CdHg2Zn2S5(11-20) surface (space group #160), 4.0-Å-thick slab
functional: HSE06
ionization energy: 6.4 eV

PtTe, (101) film, about 14 Å thick, with S for the outermost Te
functional: SOGGA
ionization energy: 5.2 eV

Cd2HgTe3(100) surface (space group #31), 9.2-Å-thick slab
functional: HISS
ionization energy: 5.9 eV

Pb2SnS2Se(11-20) surface (space group #164), 8.4-Å-thick slab
functional: HSE06
ionization energy: 4.8 eV

RaSnF6(11-20) surface (space group #148), 11.3-Å-thick slab
functional: GGA-PBEsol
ionization energy: 9.1 eV

3R-tungsten(IV) sulfide, two-dimensional (2D) nanosheet, 2-layer
functional: TASK
ionization energy: 5.4 eV
experiment: WS2 (R3m): ionisation energy = 5.74 eV (film, 1 layer)

RbGaSbH(11-20) surface (space group #156), 4.4-Å-thick slab
functional: r²SCAN
ionization energy: 4.1 eV

CdHg2Zn2Se5 (space group Imm2), (100) surface, 4.2 Å film
functional: HSE06
ionization energy: 5.8 eV

RbLaSe2(11-20) surface (space group #166), 4.4-Å-thick slab
functional: HSEsol
ionization energy: 5.4 eV

Ga2Al2NP3(010) surface (space group #8), 5.5-Å-thick slab
functional: r²SCAN+SOC
ionization energy: 5.5 eV

CaBe2P2(11-20) surface (space group #164), 9.3-Å-thick slab
functional: HSE06
ionization energy: 4.4 eV

CeH2P2O6 (space group #164), two-dimensional (2D) nanosheet, 2-layer
functional: GGA-PBEsol
ionization energy: 6.6 eV

WSSe (space group #51), two-dimensional (2D) nanosheet, 2-layer
functional: HSE06+D3(BJ)
ionization energy: 5.5 eV

B4PAsSb2 (space group R3m), (11-20) surface, 3.5 Å film
functional: HISS
ionization energy: 6.1 eV

ZrTe2 (space group C2/m), (010) surface, 3.9 Å film
functional: r²SCAN+SOC
ionization energy: 5.2 eV

Na2TlAs(010) surface (space group #11), 4.5-Å-thick slab
functional: GGA-PBEsol
ionization energy: 2.8 eV

CsRbOsO4 (space group I-4), (100) surface, 13.2 Å film
functional: HSE06
ionization energy: 4.9 eV

Ga2AlAs3(010) surface (space group #9), 6.9-Å-thick slab
functional: HLE16
ionization energy: 6.5 eV

RbBa2TaO5(100) surface (space group #71), 8.1-Å-thick slab
functional: HSE06
ionization energy: 4.3 eV

SrH4N2(110) surface (space group #141), 9.6-Å-thick slab
functional: r²SCAN
ionization energy: 4.4 eV

In3GaN2As2 (space group Cm), (010) surface, 7.7 Å film
functional: GGA-PBEsol
ionization energy: 5.1 eV

bismuth selenide iodide(010) surface (space group #62), 6.3-Å-thick slab
functional: r²SCAN+D3(BJ)
ionization energy: 5.8 eV
experiment: BiSeI (Pnma): ionisation energy = 6.3 eV (approximate, BiOI contamination on sample surface)

Bi2Se2Te, S_Se center (3-fold site) in a sheet, 12.5% S doping
functional: GGA-PBEsol
remark: doubtful
ionization energy: 5.4 eV

CuGeSiP3(010) surface (space group #8), 3.7-Å-thick slab
functional: LDA
ionization energy: 5.4 eV

Cu2AlBSe4(100) surface (space group #82), 5.4-Å-thick slab
functional: HSE06
remark: doubtful: the cells may differ in a second way, such as a distortion that only some of them made, so their differences needn't come from the stated change
ionization energy: 6.1 eV

TlHgCl3(001) surface (space group #62), 13.9-Å-thick slab
functional: r²SCAN
ionization energy: 6.7 eV

GeSi2(001) surface (space group #53), 5.5 Å layer with hydrogen surface passivation
functional: sX-LDA
ionization energy: 5.5 eV

V2Ti2O7 (space group C2/m), (010) surface, 4.3 Å film
functional: r²SCAN+D3(BJ)-ATM
ionization energy: 4.4 eV

SrW2O6(010) surface (space group #12), 8.8-Å-thick slab
functional: GGA-PBEsol
ionization energy: 5.9 eV

lutetium oxide bromide (space group #166), two-dimensional (2D) nanosheet, 1L
functional: LDA
ionization energy: 7.3 eV

Hf2ZrSe6 (space group #12), two-dimensional (2D) nanosheet, 1L
functional: LDA
ionization energy: 5.7 eV

Rb4GaI5 (space group I4), (100) surface, 16.9 Å film
functional: WC
ionization energy: 4.9 eV